First-principles data

Mg3SbN (space group P63/mmc) by HSE => calculated least direct gap 0.60 eV; vs observed: Mg3SbN (Pm-3m): smallest direct gap 1.3 eV (film, 295 K, optical absorption onset)
Cs2ZnOsC6N6 (space group Fm-3m) by r²SCAN+rVV10 => bulk modulus 67 GPa
NpGa6 (space group P4bm) by r²SCAN => density 8.01 g/cm³, energy above competing phases 21 meV/atom, cohesive energy 3.32 eV/atom, states at Fermi level 0.18 per eV per atom
NbAcRa2O6 (space group I4/m) by r²SCANh => calculated band gap 4.32 eV
Pb2Hg2Pd (space group P4/mnc), no spin by r²SCAN => density 11.99 g/cm³, cohesive energy 2.23 eV/atom, states at Fermi level 0.31 per eV per atom
NaCoMoO4(OH) (space group Cc) by r²SCAN+U => largest altermagnetic splitting 0.31 eV, mean altermagnetic splitting 0.039 eV, lead of the best altermagnetic order over the best other 0.0 meV per magnetic atom
MoCs3O3 (space group C2/m) by r²SCAN => net moment 0.00 μB/atom
TiOCl (space group Pmmn) by r²SCAN+U+rVV10 => density 3.21 g/cm³, energy above competing phases -58 meV/atom; vs observed: density 3.14 g/cm³ (298 K)
V2H (space group P3221) by r²SCAN => energy of formation -0.15 eV/atom
15R-ZnS by GGA-PBE => net moment 0.00 μB/atom
BeMgNa2F6 (space group Fm-3m) by G₀W₀@r²SCAN => least direct gap by G0W0 from r2SCAN 12.07 eV, excess of the least direct gap over the band gap by G0W0 from r2SCAN 0.00 eV
RhThSb (space group F-43m) by r²SCAN => density 10.07 g/cm³, energy above competing phases -118 meV/atom, cohesive energy 5.82 eV/atom
MnKCl2F2 (space group C2/m) by HSE => calculated least direct gap 3.25 eV
marcasite-type OsP2 by GGA-PBE => energy of formation -0.54 eV/atom; vs observed: formation enthalpy -31.5 kcal/mol, or -0.455 eV/atom (298 K)
Pd2Cu3O5 (space group P42/m) by r²SCAN => density 7.04 g/cm³, energy above competing phases 9 meV/atom, cohesive energy 4.12 eV/atom
Sr3Co2RhO9 (space group Cm) by r²SCAN+U => largest atomic moment 2.82 μB, magnetisation 0.00 T, lead of parallel spins over the best other order -75 meV per magnetic atom
Au2CsAs (space group P4/nmm) by r²SCAN+rVV10 => energy of formation -0.40 eV/atom
MoYCa2O6 (space group P21/c) by r²SCAN+U (remark: the magnetic order is undecided) => largest atomic moment 0.54 μB, magnetisation 0.09 T, lead of parallel spins over the best other order 0.0 meV per magnetic atom
Gd2O2(SeO4) (space group I-42m) by r²SCAN => calculated band gap 4.36 eV
CaNaC2N (space group Cm) by r²SCAN => rise of pressure for each kelvin at fixed volume and 300 K by r2SCAN 2.98 MPa/K
Ni2ScSb (space group Fm-3m) by r²SCAN => bulk modulus 143 GPa
Co3TeCl4 (space group I212121) by r²SCAN+U => net moment 0.00 μB/atom
VCuF7 (space group P-1) by r²SCAN+U => largest atomic moment 0.73 μB, magnetisation 0.00 T, lead of parallel spins over the best other order -75 meV per magnetic atom
MgRbSb (space group P4/nmm) by GGA-PBE => volume 34.9 Å³/atom
BaCoSiO4 (space group P1) by r²SCAN+U => volume 15.1 Å³/atom
HfBaSe3 (space group Pnma) by r²SCAN => volume 28.0 Å³/atom
Li4TeO5 (space group I4/m) by r²SCAN => density 4.26 g/cm³, energy above competing phases 21 meV/atom, cohesive energy 4.16 eV/atom
Lu2SCl4 (space group P-1) by GGA-PBE => energy of formation -2.14 eV/atom
AlLiSe2 (space group I-42d) by HSE => calculated least direct gap 3.97 eV; vs observed: AlLiSe2 (Pna21): band gap 3.6 eV (powder, optical band gap)
MoP6 (space group P2/m) by GGA-PBE => density 4.00 g/cm³, energy above competing phases 212 meV/atom, cohesive energy 3.93 eV/atom, states at Fermi level 0.40 per eV per atom
NaCl-type LaSb by HSE06 with spin-orbit coupling => narrowing of HSE06's band gap by spin-orbit coupling 0.00 eV
CsCl-type KI by r²SCAN+rVV10 => density 3.62 g/cm³, energy above competing phases 41 meV/atom, cohesive energy 2.84 eV/atom; vs observed: KI (NaCl structure, Fm-3m): cohesive energy 2.71 eV per atom; KI (NaCl type, Fm-3m): density 3.12 g/cm³